Within r2SCAN, Ni3FeMo6N2 [P21, no. 4] is found to have a ρ of 9.49 g/cm³, an energy relative to competing phases of 20 meV atom⁻¹, a cohesion energy of 5.40 eV/atom and a N(EF) of 0.59 per eV per atom.
Within Boltzmann equation in r2SCAN+U, NiO [Fm-3m, no. 225] (remark: without scattering by spins) is found to have a r2SCAN+U Boltzmann-transport phonon thermal conductivity anisotropy factor (highest/lowest direction) at T = 300 K of 1.00, a lowest directional κL at 300 K (r²SCAN+U) of 41.9 W/(m·K) and a r2SCAN+U BTE lattice thermal conductivity κ_lat at 300 K, averaged over x, y and z of 41.94 W/(m·K). Experimentally, it has a thermal conductivity of 30 W/(m K) (300 K).
Within HSE06, CuPt-ordered AlGaAs2 [R3m, no. 160] is found to have a 300 K lattice thermal conductivity (LTC) along a from the Peierls–Boltzmann equation using HSE06 of 46.44 W/(m·K), a HSE06-BTE κl ∥ b at 300 K of 46.44 W/(m·K), a HSE06 κph(300 K) along the crystallographic c axis from the Peierls–Boltzmann equation of 39.24 W/(m·K), a phonon mean-free-path at a normalised accumulated thermal conductivity of 0.5 at 300 K (Peierls–Boltzmann equation, HSE06) of 211.6 nm, a directionally averaged lattice thermal conductivity κL of the isotopically pure crystal at 300 K from the HSE06 phonon BTE of 44.87 W/(m·K) and a τ_4ph⁻¹/τ_tot⁻¹ for heat-carrying phonons at T = 300 K (HSE06, Boltzmann equation) of 9.8 %. Experimentally, Al0.5Ga0.5As (alloy, F-43m) has a thermal conductivity of 11 W/(m K) (alloy).
RbSbTeO6 [Imma, no. 74] was studied in Boltzmann equation in the hybrid HSE06, where its off-diagonal fraction κOD/κL at 300 K from phonon Boltzmann transport at the HSE06 level equals 10.17 %, its max-to-min anisotropy ratio of the phonon thermal conductivity at 300 K from HSE06 BTE calculations equals 1.09, its phonon thermal conductivity κph in the direction where it is lowest, from the Boltzmann equation with HSE06 at 300 K equals 3.73 W/(m·K), its mean relative phonon linewidth at 300 K (HSE06) equals 2.2 % and its Tr(κph)/3 at 300 K at the HSE06 level equals 3.86 W/(m·K).
Ga2Cu2SeS3 [C2, no. 5] was studied in r2SCAN, where its lattice thermal conductivity along the a axis at 300 K from the Boltzmann transport equation with r2SCAN equals 9.45 W/(m·K), its lattice thermal conductivity along the b axis at 300 K (BTE, r2SCAN) equals 8.20 W/(m·K), its κph ∥ c (300 K, BTE, r2SCAN) equals 9.66 W/(m·K), its phonon mean free path at 50% cumulative lattice thermal conductivity at 300 K (BTE, r2SCAN) equals 193.7 nm, its isotropic average of the lattice thermal conductivity tensor at 300 K without isotopic disorder (phonon Boltzmann equation, r2SCAN meta-GGA) equals 9.27 W/(m·K) and its proportion of heat-carrying phonon scattering due to four-phonon interactions in an r2SCAN BTE calculation at 300 K equals 12.8 %.
The (100) surface of Mn5Co6As [Cmmm] was studied in r2SCAN, where its vacuum work function equals 4.37 eV.
Within r2SCAN, InYBa2Te5 [Cmc21, no. 36] is found to have a bulk elastic modulus of 30 GPa.
Within vdW-DF-cx, Al2TbSi2 [P-3m1, no. 164] (remark: 4f moments left out) is found to have a net magnetization of 0.00 μB per atom.